Calculated properties

Calculations on TlAgSe2 (P-31m, #162) with optB88-vdW yield a heat of formation of 0.1 eV per atom. Calculations on jacobsite (manganese ferrite) with vdW-DF2 yield a heat of formation of -1.7 eV per atom. As measured, it has a formation enthalpy of -293.5 kcal/mol, or -1.818 eV/atom (spinel, 298 K, galvanic cell EMF). With SCAN, we obtain for B2 LaMg a heat of formation of -0.1 eV per atom. Experiment gives it a formation enthalpy of -4.3 kcal/mol (298 K). With RPA, we obtain for A15-type V3Ge (geometry: r2SCAN) a heat of formation of -0.4 eV per atom. In experiments on it, the formation enthalpy is -141.2 kJ/mol (cubic, 298 K). With RPA, we obtain for B2 YRh (Pm-3m, #221) (geometry: r2SCAN) a heat of formation of -0.8 eV per atom. Experimentally, it has a formation enthalpy of -152 kJ/mol, or -0.789 eV/atom (298 K, high temperature calorimetry). With HSE06+D3, we obtain for lacunar spinel AlV4S8 (F-43m, #216) a heat of formation of -1.3 eV per atom. With r2SCAN-L, we obtain for KSi2P3 (C2/c, #15) a heat of formation of -0.4 eV per atom. Calculations on La3LuSe6 (Pnnm) with GGA-PBEsol yield a heat of formation of -2.0 eV per atom. Calculations on CdI2-type magnesium iodide with r2SCANh yield a heat of formation of -1.3 eV per atom. When it is measured, the formation enthalpy is -366.9 kJ/mol, or -1.268 eV/atom (hexagonal, 298 K). Calculations on calcium tantalum oxynitride (Pmc21, #26) with r²SCAN yield a heat of formation of -2.7 eV per atom. With B3LYP, we obtain for PdSe (P42/mbc) a heat of formation of -0.5 eV per atom. Calculations on rock-salt europium selenide (Fm-3m, #225) with GGA-PBEsol yield a heat of formation of -2.1 eV per atom. In experiments on it, the formation enthalpy is -450.4 kJ/mol (298.15 K, derived from mean atomisation enthalpy, Knudsen effusion mass spectrometry). Calculations on reedmergnerite (NaSi3BO8) with r²SCAN yield a heat of formation of -2.9 eV per atom. Calculations on cubic Laves phase HfZn2 with r2SCAN+rVV10, corrected for spin-orbit coupling yield a heat of formation of -0.3 eV per atom. Calculations on monoclinic WO2 (P21/c) with GGA-PBE yield a heat of formation of -1.9 eV per atom. Measurements on it find a formation enthalpy of -563 kJ/mol (298 K). Calculations on CsBiGeS4 (P21/c, #14) with PBE+D3 yield a heat of formation of -0.7 eV per atom. Calculations on beta1-trinickel silicide with PBE0 yield a heat of formation of -0.4 eV per atom. Experiment gives Ni3Si (Pm-3m) a formation enthalpy of -35.5 kcal/mol (298 K). With vdW-DF2, we obtain for LuAg2 (I4/mmm, #139) a heat of formation of -0.3 eV per atom. Calculations on scacchite (MnCl2) (R-3m) (on the r2SCAN+U+rVV10 structure) with RPA (remark: from α-Mn and Cl₂ molecules) yield a heat of formation of -1.7 eV per atom. When it is measured, the formation enthalpy is -482.3 kJ/mol (298 K). Calculations on MoF5 (C2/m) with B3LYP (remark: it relaxed far from the starting structure) yield a heat of formation of -2.7 eV per atom. In the lab, it shows a formation enthalpy of -1385 kJ/mol. With r2SCAN+D3, we obtain for orthorhombic BaBr2 (Pnma) a heat of formation of -2.6 eV per atom. In experiments on it, the formation enthalpy is -755 kJ/mol (298 K). With r²SCAN, we obtain for C40 tantalum disilicide a heat of formation of -0.5 eV per atom. As measured, it has a formation enthalpy of -0.4122 eV/atom (hexagonal). With GGA-PBE, we obtain for lead germanate (P3, #143) a heat of formation of -1.4 eV per atom. With LDA, we obtain for cubic Laves phase NbCo2 a heat of formation of -0.2 eV per atom. As measured, it has a formation enthalpy of -13.7 kcal/mol (298 K). Calculations on LaCu2 (P6/mmm, #191) with BEEF-vdW yield a heat of formation of -0.3 eV per atom. With rev-vdW-DF2, we obtain for rhombohedral B4C (R-3m) a heat of formation of 0.0 eV per atom. Experimentally, it has a formation enthalpy of -73.6 kJ/mol. With r²SCAN, we obtain for Bi4Ge3O12 (I-43d) a heat of formation of -1.6 eV per atom. With BEEF-vdW, we obtain for C15 CaAl2 a heat of formation of -0.3 eV per atom. Experiment gives it a formation enthalpy of -100 kJ/mol, or -0.346 eV/atom. Calculations on 3R-zirconium dichloride with BLYP (remark: it relaxed far from the starting structure) yield a heat of formation of -1.7 eV per atom. Experimentally, ZrCl2 (phase not stated) has a formation enthalpy of -502 kJ/mol, or -1.734 eV/atom (298.15 K). Calculations on zinc cobaltite (Fd-3m, #227) with revPBE+D3 yield a heat of formation of -1.1 eV per atom. Calculations on zvyagintsevite (Pd3Pb) with r2SCANh yield a heat of formation of -0.4 eV per atom. In the lab, it shows a formation enthalpy of -118.4 kJ/mol (high-temperature direct synthesis calorimetry). Calculations on M'-yttrium tantalate with r2SCAN, corrected for spin-orbit coupling yield a heat of formation of -3.6 eV per atom. Measurements on it find a formation enthalpy of -2067 kJ/mol, or -3.571 eV/atom (M' monoclinic, powder, 298 K, oxide melt solution calorimetry with literature oxide enthalpies).